tetragonal lanthanum oxide chloride was studied in r2SCAN meta-GGA, where its V/N equals 19.6 Å³/atom. As measured, it has a volume of 19.46 Å³/atom (diffraction). Within WC, BN (space group F-43m) (at 8 GPa) is found to have a V/N of 5.7 Å³/atom. Measurements on BN (F-43m) at ambient pressure find a volume of 5.91 Å³/atom (diffraction). Within DFT (PBEsol), N<sub>3</sub>NbTa<sub>2</sub> (space group #155) (+1.2% biaxial strain in the (0001) plane) is found to have a V/N of 10.9 Å³/atom. rock-salt burnt lime (at 15 GPa) was studied in PET-MAD-S 1.6 (machine-learned potential), where its V/N equals 12.4 Å³/atom. In the lab, CaO (Fm-3m) at ambient pressure shows a volume of 13.92 Å³/atom (298 K, diffraction). Within PET-OMAD-S (machine-learned potential), BIn<sub>3</sub>N<sub>4</sub> (space group #215) is found to have a V/N of 12.4 Å³/atom. nickeline (NiAs) (space group P63/mmc) (+1% biaxial strain in the (11-20) plane) was studied in DFT-LDA, where its V/N equals 13.6 Å³/atom. Experimentally, unstrained NiAs (P63/mmc) has a volume of 14.07 Å³/atom (diffraction). Within rigid-ion Morse (force field), fluorite-type SnO2 (space group Fm-3m) is found to have a V/N of 10.9 Å³/atom. In the lab, SnO2 (P42/mnm) shows a volume of 11.92 Å³/atom (diffraction). lead(II) titanate (space group #99) (at 8 GPa) was studied in MACE-MPA-0 (machine-learned potential), where its V/N equals 12.2 Å³/atom. Experiment gives PbTiO3 (P4mm) at ambient pressure a volume of 12.63 Å³/atom (diffraction). Within DFT (PBEsol), As<sub>3</sub>SbSn<sub>4</sub> (space group #221) is found to have a V/N of 24.7 Å³/atom. ScRh3 (space group Pm-3m) was studied in DFT-LDA, where its V/N equals 14.2 Å³/atom. Experiment gives ScRh3 (Pm-3m) a volume of 14.81 Å³/atom (diffraction). MgAgAs-type hafnium nickel stannide was studied in r2SCAN meta-GGA, where its V/N equals 18.6 Å³/atom. As measured, it has a volume of 18.76 Å³/atom (diffraction). Within DFT-LDA, Ga2PN (space group P-4m2) is found to have a V/N of 15.4 Å³/atom. Within rev-vdW-DF2, LiZnP (space group F-43m) (-1% uniaxial strain along [001]) is found to have a V/N of 15.7 Å³/atom. Experimentally, unstrained LiZnP (F-43m) has a volume of 16.08 Å³/atom (diffraction). Within rev-vdW-DF2, antifluorite disodium telluride (-1.6% uniaxial strain along [110]) is found to have a V/N of 31.7 Å³/atom. In experiments on unstrained Na2Te (Fm-3m), the volume is 32.60 Å³/atom (diffraction). Within PET-MAD-S 1.6 (machine-learned potential), Sn2GeSi (space group P-4m2) (+2% uniaxial strain along [001]) is found to have a V/N of 28.3 Å³/atom. A15 trivanadium silicide was studied in r2SCAN meta-GGA, where its V/N equals 12.8 Å³/atom. Experiment gives V3Si (Pm-3n) a volume of 13.30 Å³/atom (diffraction).